{"formula": "SrHfPt2", "sg": "P4/mmm", "xc": "r2SCAN+rVV10", "calculated band gap [eV]": 0.00}
{"formula": "cubic SnAgTi", "sg": "F-43m, cubic", "xc": "rev-vdW-DF2", "remark": "not the ground state", "volume [Å³ per atom]": 21.1}
{"formula": "LiKPdH2", "sg": "I4mm", "xc": "PET-OMAD-S (machine-learned potential)", "energy of formation [eV per atom]": -0.27}
{"formula": "hexagonal Cu2Ir3La", "sg": "P6/mmm, hexagonal", "xc": "MACE-MPA-0 (machine-learned potential)", "elastic constant C44 [GPa]": 61.06, "Poisson's ratio (Hill average)": 0.336, "longitudinal speed of sound in a polycrystal [km/s]": 4.335, "transverse speed of sound in a polycrystal [km/s]": 2.153, "elastic Debye temperature [K]": 278.4}
{"formula": "orthorhombic Sb2O5", "sg": "Fdd2, orthorhombic", "case": "+2% biaxial strain in the (001) plane", "xc": "CAM-B3LYP+SOC", "calculated smallest direct gap [eV]": 5.481}
{"formula": "cubic ordered Hf0.25Zr0.75C", "sg": "Pm-3m, cubic", "xc": "PBEsol", "density [g/cm³]": 8.237, "mean distance to the nearest neighbour [Å]": 2.327, "lattice constant a [Å]": 4.654, "mean distance from Zr to its 6 nearest neighbours [Å]": 2.327, "mean distance from Hf to its 6 nearest neighbours [Å]": 2.327}
{"formula": "rhombohedral InB4P5", "sg": "R3m, rhombohedral", "xc": "HISS", "density of states within about 0.2 eV of the Fermi level [states/eV per atom]": 0.092}
{"formula": "LiHgBr3", "sg": "C2/m", "case": "+1% biaxial strain in the (001) plane", "xc": "r2SCAN+D3(BJ)", "calculated smallest direct gap [eV]": 2.292}
{"formula": "HfRuSi", "sg": "Pnma", "xc": "PBEsol", "bulk modulus [GPa]": 209}
{"formula": "cubic CrMoV2", "sg": "Fm-3m, cubic", "xc": "revTPSS", "density of states within about 0.2 eV of the Fermi level [states/eV per atom]": 0.841, "mean Fermi velocity [10⁵ m/s]": 5.115}
{"formula": "rhombohedral CaSrNI", "sg": "R-3m, rhombohedral", "xc": "DD-r2SCANH", "calculated smallest direct gap [eV]": 3.798}
{"formula": "rhombohedral CB4Cl6O", "sg": "R3m, rhombohedral", "xc": "r2SCAN+D3(BJ)", "lattice constant a [Å]": 10.90, "lattice constant c [Å]": 7.463, "density [g/cm³]": 1.843, "mean distance to the nearest neighbour [Å]": 1.615, "experiment": "a = 11.15, c = 7.586 Å (292 K, diffraction)"}
{"formula": "monoclinic Bi3AgO6", "sg": "P2/m, monoclinic", "xc": "HSE06", "energy of formation [eV per atom]": -0.75}
{"formula": "monoclinic Zr3Ca2SrN6", "sg": "C2/m, monoclinic", "xc": "PET-OMat-S (machine-learned potential)", "transverse speed of sound in a polycrystal [km/s]": 4.643, "elastic Debye temperature [K]": 635.6}
{"formula": "RbInSe", "sg": "Cmcm", "case": "+2% uniaxial strain along [010]", "xc": "LDA", "energy relative to the unstrained cell [meV/atom]": 1.771, "uniaxial stress, positive in tension [GPa]": 0.872}
{"formula": "monoclinic CuAuCs4As2", "sg": "C2/m, monoclinic", "xc": "HISS", "calculated smallest direct gap [eV]": 1.848}